r2SCAN meta-GGA predicts that Mg2Cd3Se3Te2 in R3m (-1.5% biaxial strain in the (10-10) plane) has a cell volume per atom of 29.9 Å³/atom. DFT (PBEsol) gives Zr3Fe8Zn in R3m (spins ferromagnetic) an electronic density of states near the Fermi level (within about 0.4 eV) of 0.883 states/eV per atom, a spin polarization near the Fermi level of -10.55 % and a maximum site-projected spin moment of 1.705 Bohr magnetons. DFT (PBEsol) gives Ag3AsO3 in R3c (+1.5% biaxial strain in the (0001) plane) a cell volume per atom of 14.0 Å³/atom. DFT-LDA gives Ag3In2Sn3 in R-3m, rhombohedral an electronic density of states near the Fermi level (within about 0.2 eV) of 0.323 states/eV per atom. DFT (PBEsol) gives KB2SbO6 in R-3 a lowest optical phonon frequency at Γ (imaginary shown as negative) of 116.4 cm-1, an ε∞ (isotropic average) of 2.953, an isotropically averaged refractive index n(λ → ∞) of 1.718 and an optical birefringence (extraordinary minus ordinary) of -0.226. PET-OMat-S (machine-learned potential) predicts that NbCo3 in I4/mmm, tetragonal has a stiffness matrix element C44 of 124.9 GPa, a Hill-averaged Poisson ratio of 0.285, a longitudinal wave velocity of the polycrystalline aggregate of 5.958 km/s, a polycrystalline shear wave velocity of 3.265 km/s and a Debye temperature ΘD from the average sound velocity of 469.3 K. DFT (PBEsol) gives Ti3MoSi4 in Pm, monoclinic (-3% equibiaxial strain in (001)) a calculated electronic band gap of 0.00 eV. rev-vdW-DF2 gives Ga2TeS in R3m, rhombohedral (uniaxial ε_[1-100] = -3%, ε⊥ = 0) an energy relative to the unstrained structure of 6.395 meV per atom and a uniaxial tensile stress (negative in compression) of -2.525 GPa. SOGGA11-X gives Lu6TeO12 in R-3, rhombohedral (lattice fixed to that of Sc6TeO12) a calculated electronic band gap of 7.52 eV. BLYP gives Hf4Ti2SiGe3 in Amm2, orthorhombic (uniaxial ε_[100] = +2.4%, ε⊥ = 0) an electronic density of states near the Fermi level (within about 0.2 eV) of 0.973 states/eV per atom. PET-OMat-S (machine-learned potential) predicts that VAl4 in I4/m, tetragonal (remark: without LO-TO splitting) has a top zone-centre optical mode of 344 cm-1. r2SCAN meta-GGA predicts that nickel(II) tungstate in P2/c, monoclinic has a cell volume per atom of 10.6 Å³/atom. In the lab, NiWO4 (P2/c) shows a volume of 10.65 Å³/atom (diffraction). r2SCAN meta-GGA gives MgHg2Zn3Te6 in Pmm2 (at 1 GPa) a calculated minimum direct band gap of 0.994 eV. r2SCAN-L gives YRu in P63/mmc, hexagonal a cell volume per atom of 23.1 Å³/atom. r2SCAN meta-GGA predicts that Ag2InSbSe4 in Ama2, orthorhombic has a formation energy of -0.30 eV atom⁻¹. DFT (PBEsol) predicts that Cs2KRhCl6 in Fm-3m, cubic has a CBM effective mass of 0.83 mₑ. r2SCAN+D3(BJ) gives molybdenum diselenide in P21/m, monoclinic (-3.6% equibiaxial strain in (001)) a d_max from Se to its first coordination shell of 2.595 Å and a strain along the (001) plane normal of 3.620 %. HSE06 hybrid DFT predicts that Cu2Ni3Sn2 in Cm, monoclinic (+3% [100]/[010] shear strain) has a calculated electronic band gap of 0.00 eV. r2SCAN meta-GGA predicts that Sr4In2Zn6Sn3Ge5 in Fmm2, orthorhombic (+0.75% equibiaxial strain in (001)) has a calculated electronic band gap of 0.00 eV. DFT (PBEsol) predicts that NdNi4Cu in Cmmm (+1.5% biaxial strain in the (001) plane) has a cell length a of 4.899 Å, a b lattice parameter of 8.596 Å, a unit-cell parameter c of 3.913 Å, a crystallographic density Dx of 8.921 g/cc, a mean nearest-neighbour (NN) spacing of 2.474 Å and a d_max from Nd to its first coordination shell of 3.154 Å. rev-vdW-DF2 predicts that Cu2CrSe4 in Ama2 has a magnetic moment of 0.14 μB per atom. DFT (PBEsol) predicts that Mo2V2C3 in R3m, rhombohedral (at 4 GPa) has a cell volume per atom of 10.2 Å³/atom. HSE06 hybrid DFT gives A-type yttria (-3.6% uniaxial strain parallel to [1-100]) a mean lateral strain ε_lat of 1.769 %. WC predicts that Cd2WNbN4 in P-6m2, hexagonal (at 5 GPa) has a calculated electronic band gap of 0.00 eV.